Calculated properties

| crystal | symmetry | case | functional | remark | result | experiment |
|---|---|---|---|---|---|---|
| 6H-Ba4Ta2O9 | P63/m | Sn on the Ta site, 1 of 4 replaced | DFT (PBEsol) | - | theoretical largest gap near E_F 3.909 eV; theoretical E_LUMO − E_HOMO 0.000 eV | - |
| Hf4CN3 | P-3m1 | (10-10) surface, 13.6 Å film | r2SCAN meta-GGA | - | electronic DOS in a window of about ±0.2 eV centered on the Fermi energy 0.256 states/eV per atom | - |
| PtNi2Ga | I-4m2 | (100) surface, 3.7 Å film | PBEsol+DMFT | - | theoretical band-gap energy 0.00 eV | - |
| La6BiSe5 | C2/m | (010) surface, 6.5 Å film | DFT (PBEsol) | - | workfunction 2.40 eV | - |
| Sc3RuAg2 | P4/mmm | neutral Sc vacancy (14-fold site), 24-atom cell, μ_i = μ_i(pure element) | r2SCAN+rVV10 | - | formation energy E_f 2.01 eV | - |
| tungsten(IV) selenide | P-6m2 | neutral W vacancy (site 1 of 3), 36-atom supercell, Se-rich conditions | MACE-MPA-0 (machine-learned potential) | doubtful: it includes the strain energy of another functional's geometry | formation energy E_f 1.18 eV | - |
| V2MoB4 | Immm | (1 0 0) facet, thickness t = 7.5 Å | HSE06 hybrid DFT | - | electronic DOS in a window of about ±0.2 eV centered on the Fermi energy 0.330 states/eV per atom | - |
| digallium pentatelluride | Cmc21 | two-dimensional (2D) nanosheet, 1 monolayer | HSE06+D3 | - | theoretical band-gap energy 1.56 eV | Ga2Te5 (I4/m): smallest direct gap 1.36 eV (film, optical absorption corrected for scattering) |
| HfTi2V2N5 | I4/mmm | (1 1 0) facet, thickness t = 8.5 Å | HSE06 hybrid DFT | doubtful: it includes the strain energy of another functional's geometry | surface energy per unit area 1.17 J m-2 | - |
| RbNaCdO2 | C2/c | - | HSE12s | - | theoretical direct gap E_g,dir 2.766 eV; directionally averaged hole effective mass (harmonic mean) 1.554 m_0 | - |
| AgInTeS | I212121 | - | r2SCAN meta-GGA | - | mixing energy relative to AgInTe2 and AgInS2 in the I-42d structure 30.44 meV per atom | - |
| BaPd4Bi2 | P42/mnm | - | HSE06 hybrid DFT | - | electronic DOS in a window of about ±0.4 eV centered on the Fermi energy 0.415 states/eV per atom | - |
| BaCuSn3 | I4mm | (1 0 0) facet, thickness t = 9.8 Å | r2SCAN meta-GGA | - | workfunction 3.64 eV | - |
| wolframite-type InVO4 | P2/c | - | optB88-vdW | - | theoretical largest gap near E_F 1.655 eV; theoretical E_LUMO − E_HOMO 1.655 eV | - |
| NaUO4 | R-3m | neutral O vacancy (4-fold site), 24-atom supercell | HSE06 hybrid DFT | doubtful | electronic DOS in a window of about ±0.4 eV centered on the Fermi energy 0.049 states/eV per atom; spin polarization near E_F -95.79 % | - |
| Hf6PdGa2 | P-62m | neutral Ga vacancy, 27-atom cell, μ_i = μ_i(pure element) | BLYP | doubtful: it includes the strain energy of another functional's geometry | formation energy E_f 2.31 eV | - |